Calculated properties

Q: What does PET-OMat-S (machine-learned potential) give for L10 CuNi?
A: The volume is 11 Å³/atom.

Q: What does PET-OMAD-S (machine-learned potential) give for WGeSi in C2/m?
A: The volume is 14 Å³/atom.

Task: estimate the DFT (PBEsol) result for La2PtAu in Amm2.
Answer: volume 25 Å³/atom

Task: estimate the SevenNet-l3i5 (machine-learned potential) result for SrGaSiH in P3m1.
Answer: volume 19 Å³/atom
Measurements on it find a volume of 19.00 Å³/atom (diffraction).

Q: What does DFT (PBE) give for Cs2SnBrClI4 in I4mm?
A: The volume is 44 Å³/atom.

Task: estimate the DFT (PBEsol) result for Li4Ta3NbO12 in R3.
Answer: volume 11 Å³/atom

Q: What does r²SCAN+rVV10 give for CdCl2-type CoCl2?
A: The volume is 21 Å³/atom.
Experimentally, CoCl2 (R-3m) has a volume of 21.09 Å³/atom (diffraction).

Q: What does DFT (PBE) give for MgZn3 in P6_3/mmc?
A: The volume is 16 Å³/atom.

Task: estimate the PET-OMat-S (machine-learned potential) result for matlockite-type SrFBr in P4/nmm.
Answer: volume 23 Å³/atom

Q: What does SevenNet-0 (machine-learned potential) give for ZrTiN2 in Pmmn?
A: The volume is 11 Å³/atom.

Q: What does DFT (PBE) give for MgCdSe2 in P3m1?
A: The volume is 28 Å³/atom.

Task: estimate the DFT (PBE) result for TiSiO4 in Cmmm.
Answer: volume 9 Å³/atom

Task: estimate the DFT (PBEsol) result for Au2AgSn in Cmcm.
Answer: volume 19 Å³/atom

Task: estimate the DFT (PBEsol) result for KLiBi2O6 in R32.
Answer: volume 14 Å³/atom

Q: What does DFT (PBE) give for hexagonal close-packed Ru?
A: The volume is 14 Å³/atom.
Experiment gives it a volume of 13.57 Å³/atom (diffraction).

Task: estimate the DFT (PBEsol) result for Fe4MnPdPt2Ni8 in Fmm2.
Answer: volume 12 Å³/atom

Task: estimate the DFT (PBEsol) result for Rb2AgInBr6 in Fm-3m.
Answer: volume 32 Å³/atom

Q: What does PBE+D3(BJ) give for LaI3 in R-3?
A: The volume is 46 Å³/atom.

Q: What does DFT (PBE) give for HfPtGe2 in Pmn21?
A: The volume is 18 Å³/atom.

Task: estimate the r2SCAN meta-GGA result for IrCoAl2 in Fm-3m.
Answer: volume 12 Å³/atom

Task: estimate the DFT (PBEsol) result for In2Al3As4Sb in R3m.
Answer: volume 26 Å³/atom

Q: What does DFT (PBEsol) give for W2CoB2 in Immm?
A: The volume is 10 Å³/atom.
As measured, it has a volume of 10.26 Å³/atom (diffraction).

Task: estimate the MACE-MPA-0 (machine-learned potential) result for B8AsP3Sb4 in I-4m2.
Answer: volume 15 Å³/atom

Q: What does DFT (PBEsol) give for Sc4InN5 in Immm?
A: The volume is 11 Å³/atom.